Calculated properties

| Formula | Space group | Functional | Remark | Enthalpy of formation [eV atom⁻¹] | expt. |
|---|---|---|---|---|---|
| bytízite (Cu₃SbSe₃) | - | r²SCAN+rVV10, corrected for spin-orbit coupling | - | -0.17 | formation enthalpy -164 kJ/mol (at 298 K, by electromotive force measurements) |
| CsPbI₂Br | Pnma, No. 62 | vdW-DF3-opt2 | - | -1.12 | - |
| LiBaF₃ | Pm3̄m, No. 221 | r²SCAN+D4 | - | -3.83 | - |
| BaY2CuO5 | Pnma | PBEsol | - | -2.79 | formation enthalpy -2660 kJ/mol (orthorhombic Pnma, 298 K, dissolution calorimetry) |
| KAg₁₁V₄O₁₆ | Pbca, No. 61 | HSEsol | - | -1.25 | - |
| Ba₂BiInS₅ | Cmc2₁, No. 36 | vdW-DF3-opt2 | - | -1.37 | - |
| YAu₃ | Pmmn, No. 59 | r²SCAN+D3 | - | -0.76 | - |
| alpha-P4S3 | Pnma | revTPSS | it relaxed far from the starting structure | -0.17 | formation enthalpy -155 kJ/mol, or -0.229 eV/atom (298 K, relative to red phosphorus) |
| YGa₂ | P6/mmm, No. 191 | rev-vdW-DF2 | - | -0.69 | formation enthalpy -204 kJ/mol (give or take 0.024, by direct synthesis calorimetry) |
| Sr₂Si₅N₈ | Pmn2₁, No. 31 | rev-vdW-DF2 | - | -1.31 | - |
| K₂AgIn₃Se₆ | C2/c, No. 15 | HSE06+D3 | - | -0.88 | - |
| β-NbPt₃ | - | PET-OMATPES (a learned potential that was trained on r²SCAN), at its own relaxed structure and not DFT's | - | -0.69 | - |
| β-CdTeO₃ | - | PBEsol | - | -1.14 | CdTeO3 (amorphous): formation enthalpy -618 kJ/mol |
| Pb3Bi2S6 | Cmcm | PBE+D3 | - | -0.51 | - |
| orthorhombic SiSe₂ | Ibam, No. 72 | r²SCAN | - | -0.52 | formation enthalpy -180 kJ/mol (298 K, thermochemical tables) |
| CuN3 | I41/a | r²SCANh | - | 0.61 | formation enthalpy 281.2 kJ/mol |
| TlPbI₃ | Cmcm, No. 63 | optB88-vdW | - | -0.67 | - |
| NaAsS₂ | P2₁/c, No. 14 | RPBE | it relaxed far from the starting structure | -0.58 | - |
| Li₂In₂SiSe₆ | Cc, No. 9 | r²SCAN+D4 | - | -0.90 | - |
| Cs2In2(Te4O10)(TeO3)2 | P-1 | PBE0 | - | -1.27 | - |
| Rh₂Si | Pnma, No. 62 | r²SCAN | - | -0.75 | - |
| gupeiite (Fe₃Si) | - | LDA | - | -0.30 | formation enthalpy -93.8 kJ/mol (298 K) |
| B2 ScPt | - | revTPSS | - | -1.16 | formation enthalpy -209.6 kJ/mol |
| PbFCl-type SrClF | - | r²SCAN | - | -3.61 | - |
| hexagonal Pd₂Si | - | PBE | - | -0.69 | formation enthalpy -240 kJ/mol (298 K) |
| NdPO4 | P21/c | BLYP | - | -3.00 | formation enthalpy -1965 kJ/mol (monazite, powder, 298.15 K, high temperature drop solution calorimetry) |
| α-Ti₂O₃ | - | RPBE | - | -2.69 | formation enthalpy -1520.9 kJ/mol (β, 298 K) |
| CsDyZnTe₃ | Cmcm, No. 63 | r²SCAN+D3 | - | -1.30 | - |
| rhombohedral CsGeCl₃ | R3m, No. 160 | vdW-DF2 | - | -1.65 | - |
| spinel Sn3N4 | Fd-3m | vdW-DF2 | - | 0.38 | - |
| C15 GdFe2 | Fd-3m | PET-OMat (a learned potential that was trained on PBE), at its own relaxed structure and not DFT's | - | 0.02 | formation enthalpy -35 kJ/mol, or -0.12 eV per atom (at 298 K, by solution calorimetry) |
| Re₃B | Cmcm, No. 63 | optB88-vdW | - | -0.17 | - |